formula & space group & case & theory & result & experiment \\
\hline
MnRh2 & Pnma & - & r2SCAN & formation energy -0.27 eV per atom & - \\
NbSiCl8 & P-1 & - & r²SCAN+rVV10 & volume 27.8 Å³ per atom & - \\
HfAuTl & F-43m & - & r2SCAN & Bader charge of Au -1.55 e & - \\
Li2MnCl4 & Cmmm & - & r²SCAN+rVV10 & density 2.60 g/cm³; energy above competing phases 0 meV/atom; cohesive energy 3.64 eV/atom & - \\
Ca3BN3 & P4/mmm & - & r2SCAN & volume 14.6 Å³ per atom & volume = 14.78 Å³/atom (diffraction) \\
half-Heusler ZrCoSb & - & - & r²SCAN+rVV10 & volume 18.4 Å³ per atom & - \\
4H-BaMnO3 & P63/mmc & - & r²SCAN+U & largest atomic moment 2.56 μB; magnetisation 0.00 T; lead of parallel spins over the best other order -56 meV per magnetic atom & BaMnO3 (P63cm): ordered moment = 1.31 μB (for Mn, at 1.7 K, by neutron diffraction, on a powder) \\
Hf(CN2)2 & I4/mmm & - & HSE06 & net magnetic moment 0.00 μB per atom & - \\
Sc2ZrCl4 & Cm & - & r2SCAN & density 3.12 g/cm³; energy above competing phases 43 meV/atom; cohesive energy 4.56 eV/atom & - \\
Cs3Mo2Br9 & R3m & - & r²SCAN+U+rVV10 & formation energy -1.46 eV per atom & - \\
Li3CuS2 & Ibam & - & r²SCAN+rVV10 & density 2.60 g/cm³; energy above competing phases 17 meV/atom; cohesive energy 3.70 eV/atom & - \\
K4Au2O & I4/mmm & - & r2SCAN & formation energy -0.66 eV per atom & - \\
K2PdAs2 & Cmcm & - & an optimally tuned hybrid with spin-orbit coupling & computed band gap 1.74 eV & - \\
Ni4GaSi & Pmn21 & - & PBEsol & formation energy -0.51 eV per atom & - \\
Nb7Ga & Im-3m & - & PBE & shear modulus 49 GPa; Young's modulus 134 GPa & - \\
Au2(Se2O5)(SeO3)2 & C2/c & - & HSE06 & computed band gap 3.06 eV & - \\
LiCo4O8 & F-43m & double counting: following, kelvin: 600 & PBEsol+DMFT at 600 K, paramagnetic & paramagnet's gap by DMFT 0.0 eV; mass enhancement by DMFT 2.0; electronic heat capacity coefficient γ by DMFT, per formula unit 100.2 mJ/(mol K²); paramagnet's largest lasting local moment along one axis by DMFT 0.6 μB; largest instantaneous local moment along one axis by DMFT 1.47 μB & - \\
LiEuScTe3 & Cmcm & - & r²SCAN+rVV10 & formation energy -1.53 eV per atom & - \\
LaCeTeF4 & P63mc & - & r²SCAN+U & density 6.39 g/cm³; energy above competing phases -9 meV/atom & - \\
Cr2O5 & P1 & - & r²SCAN+U & volume 16.5 Å³ per atom & - \\
KBrF2 & P4/mmm & - & r²SCAN+rVV10 & formation energy -1.84 eV per atom & - \\
Cu3TeS3Cl & R3m & - & HSE06 & computed band gap 1.91 eV & - \\
HfAuAl & F-43m & start: r²SCAN & GW (G₀W₀@r²SCAN) & computed band gap 0.87 eV & - \\
HfIr & F-43m & - & PBE & net magnetic moment 0.00 μB per atom & - \\
Li6Mn3O2F8 & P-4m2 & - & r²SCAN+U & volume 10.0 Å³ per atom & - \\
La3Pt4In4 & Pbam & - & r2SCAN & net magnetic moment 0.00 μB per atom & - \\
CrF3 & Im-3 & - & r²SCAN+U & shear modulus 44.5 GPa; Young's modulus 103 GPa & - \\
laffittite (AgHgAsS3) & - & - & HSE06 & computed band gap 2.02 eV & optical gap = 1.9 eV (at an unstated temperature) \\
CsNiF4 & Pmma & - & r²SCAN+U & volume 15.4 Å³ per atom & - \\
RbCaPd4Tl2 & P2/m & - & r2SCAN & formation energy -0.31 eV per atom & - \\
Na5NiS4 & I-42m & - & BEEF-vdW & computed least direct gap 0.43 eV & - \\
LiTaF6 & Fm-3m & - & HSE06 & computed band gap 8.55 eV & - \\